{"compound": "4H-SiC", "system": "under biaxial strain of -0.5% in the (11-20) plane", "method": "GGA-PBEsol", "theoretical energy gap [eV]": 2.07, "measured": "unstrained SiC (4H, P63mc): band gap = 3.26 eV (indirect)"}
{"compound": "magnesium mercury zinc telluride (MgHg2ZnTe4)", "space_group": "I-42m, No. 121", "method": "HSE06 hybrid DFT", "theoretical energy gap [eV]": 1.15}
{"compound": "strontium lead phosphide (SrPbP)", "space_group": "P4/nmm, No. 129", "method": "GGA-PBEsol", "theoretical energy gap [eV]": 0.00}
{"compound": "MgLiN", "space_group": "P42/mmc", "method": "DD-PBE0", "theoretical energy gap [eV]": 1.84, "measured": "MgLiN (alloy, Fm-3m): band gap = 3.2 eV (photoacoustic spectroscopy)"}
{"compound": "Mg2YAg3 intermetallic", "space_group": "P4/mmm, No. 123", "system": "keeping the Mg2YPd3 lattice", "method": "optB88-vdW", "theoretical energy gap [eV]": 0.00}
{"compound": "zirconium sulfide (ZrS2)", "space_group": "P63mc, No. 186", "method": "HSE06+D3", "theoretical energy gap [eV]": 1.92, "measured": "ZrS2 (1T octahedral layered, P-3m1): band gap = 1.68 eV"}
{"compound": "ordered Ta0.5Nb0.5As2", "space_group": "Cm, No. 8", "system": "uniaxial strain ∥ [001]: +1.5%", "method": "HISS+SOC", "remark": "doubtful: so small a gap may close between the k-points", "theoretical energy gap [eV]": 0.06}
{"compound": "scandium indium gallium nitride (Sc2In3GaN6)", "space_group": "C2/m, No. 12", "method": "B1WC", "theoretical energy gap [eV]": 2.40}
{"compound": "platinum copper germanide (Pt2CuGe)", "space_group": "Cmmm, No. 65", "method": "HSE06 hybrid DFT", "theoretical energy gap [eV]": 0.00}
{"compound": "V6WSn", "space_group": "Pm-3", "method": "HSE06 hybrid DFT", "theoretical energy gap [eV]": 0.00}
{"compound": "ordered AlP0.5Sb0.5", "space_group": "P3m1, No. 156", "system": "at 1 GPa", "method": "PBE0", "theoretical energy gap [eV]": 1.59}
{"compound": "ordered Sr0.5Ca0.5Ag2", "space_group": "Cm, No. 8", "method": "r2SCAN meta-GGA", "theoretical energy gap [eV]": 0.00}
{"compound": "B20 NiSi", "space_group": "P213", "method": "PBEsol+DMFT", "theoretical energy gap [eV]": 0.00, "measured": "NiSi (Pnma): band gap = 0 eV (metallic, no gap)"}
{"compound": "ZrTeS4", "space_group": "P2/m, No. 10", "method": "SOGGA11-X", "theoretical energy gap [eV]": 2.99}
{"compound": "CsLiTeCl6", "space_group": "P312", "system": "at 2 GPa", "method": "revPBE0", "theoretical energy gap [eV]": 4.52}
{"compound": "spinel Mg2GeO4", "system": "uniaxial strain ∥ [001]: +1.2%", "method": "HSE06 hybrid DFT", "theoretical energy gap [eV]": 5.16, "measured": "Mg2GeO4 (spinel, Fd-3m): optical gap = 5.1 eV (film, spectroscopic ellipsometry)"}
{"compound": "BaSrMg4Ag6 intermetallic", "space_group": "P6/mmm, No. 191", "system": "under biaxial strain of +3% in the (10-10) plane", "method": "HSE06 hybrid DFT", "theoretical energy gap [eV]": 0.00}
{"compound": "In5Ga3P8", "space_group": "R3m", "method": "DFT-LDA", "theoretical energy gap [eV]": 0.44}
{"compound": "SnGeSi4", "space_group": "Cm, No. 8", "method": "EV93", "theoretical energy gap [eV]": 0.65}
{"compound": "cesium potassium gold arsenide (CsKAuAs)", "space_group": "Ama2, No. 40", "system": "keeping the RbKAuAs lattice", "method": "HSE06 hybrid DFT", "theoretical energy gap [eV]": 1.68}
{"compound": "rubidium vanadium fluoride (Rb2VF4)", "space_group": "I4/mmm, No. 139", "system": "under biaxial strain of -0.5% in the (001) plane", "method": "LC-ωPBE", "theoretical energy gap [eV]": 8.93}
{"compound": "magnesium scandium oxide (Mg2Sc6O)", "space_group": "Fm-3m, No. 225", "method": "HSEsol", "theoretical energy gap [eV]": 0.00}
{"compound": "strontium zinc tungsten oxide (SrZnW2O8)", "space_group": "I-4, No. 82", "method": "DD-r2SCANH", "theoretical energy gap [eV]": 5.31}
{"compound": "gallium aluminum nitride (GaAl2N3)", "space_group": "Imm2, No. 44", "system": "under biaxial strain of +1% in the (001) plane", "method": "TASK", "theoretical energy gap [eV]": 4.61, "measured": "GaAl2N3 (alloy, P63mc): band gap = 4.87 eV (film, optical transmittance and reflectance)"}
{"compound": "GaVO4", "space_group": "I41/amd", "system": "at 6 GPa", "method": "MS-PBEl", "theoretical energy gap [eV]": 2.89}
{"compound": "B2PAs", "space_group": "I-42d, No. 122", "system": "uniaxial strain ∥ [110]: -3%", "method": "PBEsol+D3", "theoretical energy gap [eV]": 0.77}
{"compound": "Lu2OSeF2", "space_group": "R-3m", "method": "HSE06 hybrid DFT", "theoretical energy gap [eV]": 3.78}
{"compound": "magnesium zirconium selenide (MgZrSe2)", "space_group": "P63/mmc, No. 194", "method": "N12-SX", "theoretical energy gap [eV]": 0.72}
{"compound": "beryllium zinc selenide (Be3ZnSe4)", "space_group": "Amm2, No. 38", "method": "HSE06 hybrid DFT", "theoretical energy gap [eV]": 3.28}
{"compound": "Sr5MgO6", "space_group": "C2/m", "system": "+3% biaxial strain in the (100) plane, other dimensions held", "method": "RS-DDH", "theoretical energy gap [eV]": 5.54}
{"compound": "scandium indium oxide (ScIn3O6)", "space_group": "R3, No. 146", "method": "HSE06 hybrid DFT", "theoretical energy gap [eV]": 3.71}
{"compound": "VAgBaNaSe4", "space_group": "I-4, No. 82", "method": "HISS", "remark": "doubtful", "theoretical energy gap [eV]": 0.42}